DFT results

ZnTe in P6_3mc, initial space group P63mc, form 1 by PBEsol+D3 -> calculated E_gap 1.42 eV; vs experiment: ZnTe (cubic, F-43m): band gap 2.26 eV (300 K)
Hf2Ge in I4/mcm, +1.5% uniaxial strain along [001] by HSE12s+SOC -> calculated E_gap 0.00 eV; vs experiment: unstrained Hf2Ge (I4/mcm): band gap 0 eV (metallic, no gap)